DFT results

[DFT-r2SCAN] HfZr2NiCu2In3 (Amm2): theoretical E_gap = 0.00 eV
[DFT-HSE06] HgC4N2H4Cl2 (C2/m): theoretical E_gap = 3.50 eV
[DFT-r2SCAN] 2H-Ce2Ni7: theoretical E_gap = 0.00 eV
[DFT-HSE06] LiInPaBr6 (P-31c): theoretical E_gap = 3.07 eV
[r²SCAN+U] MgTi4O8 (F-43m): theoretical E_gap = 0.54 eV
[DFT-HSE06] Cs3Na3MgBr8 (R-3m): theoretical E_gap = 5.10 eV
[DFT-HSE06] SbSeF (P3m1): theoretical E_gap = 1.21 eV
[DFT-HSE06] BaMg2Au2Sn2 (R-3m): theoretical E_gap = 0.00 eV
[DFT-HSE06] Sr4CuFe3O12 (Im-3m): theoretical E_gap = 0.00 eV
[DFT-r2SCAN] YAgS2 (P2/m): theoretical E_gap = 2.36 eV
[DFT-HSE06] AgZnNiF6 (C2/c): theoretical E_gap = 2.09 eV
[DFT-HSE06] Cs2AlBSe4 (C2): theoretical E_gap = 3.66 eV
[DFT-HSE06] CsCaInO3 (Cmcm): theoretical E_gap = 3.67 eV
[DFT-HSE06] AgAlTeSe (I212121): theoretical E_gap = 2.07 eV
[DFT-HSE06] SrPb2SnCl8 (Pmmm): theoretical E_gap = 3.92 eV
[DFT-HSE06] Sn(BF4)I (C2/m): theoretical E_gap = 4.07 eV
[r²SCAN+rVV10] Y8As3TeSe4 (R-3m): theoretical E_gap = 0.00 eV
[DFT-HSE06] SrLa4ON4 (I4/m): theoretical E_gap = 1.38 eV
[DFT-HSE06] C14H11ClN2OS (P-1): theoretical E_gap = 3.23 eV
[DFT-HSE06] C21H18Si (P-1): theoretical E_gap = 4.98 eV
[DFT-HSE06] Na5V3F14 (Cccm): theoretical E_gap = 3.60 eV
[r²SCAN+rVV10] C7H7NO3 (P-1): theoretical E_gap = 2.18 eV
[DFT-HSE06] 6H-SrMnO3 (P63/mmc): theoretical E_gap = 3.01 eV; vs experimental value: SrMnO3 (4H hexagonal perovskite, P63/mmc): band gap = 2.5 eV (film, UV-Vis transmission)
[DFT-HSE06] KSrPtO3 (C2/m): theoretical E_gap = 0.00 eV
[DFT-HSE06] ordered Hf0.5Zr0.5N (P63/mmc): theoretical E_gap = 0.00 eV
[GW (G0W0@r²SCAN)] Na4TiO4 (P-1): theoretical E_gap = 6.01 eV
[r²SCAN+rVV10] Tl3La2NdSe6 (C2/m) (remark: 4f levels left out): theoretical E_gap = 1.68 eV
[DFT-HSE06] Cs2SrCo3F12 (C2/m): theoretical E_gap = 1.50 eV
[DFT-HSE06] Fr2KGdBr6 (Fm-3m): theoretical E_gap = 5.37 eV
[DFT-r2SCAN] Hf4ZrZn (P4/mmm): theoretical E_gap = 0.00 eV
[DFT-HSE06] CaNiTi(PO4)3 (R3c): theoretical E_gap = 0.00 eV
[DFT-r2SCAN] Fe3CoGa (Cm): theoretical E_gap = 0.00 eV